Mo (Im-3m), -2.25% biaxial strain in the (111) plane by M06-SX -> calculated band gap 0.00 eV; vs expt.: unstrained Mo (Im-3m): band gap 0 eV (a metal, no gap)
Ca4Au2O (P21/m) by r²SCAN -> average first-shell bond length around the Ca site 2.194 Å
Na2ScInCl6 (R3), R3 order with 50% unlike pairs by GGA-PBEsol -> calculated band gap 2.69 eV
In4ZnPd (P4/mmm, tetragonal) by vdW-DF3-opt2 -> ΔHf -0.18 eV per atom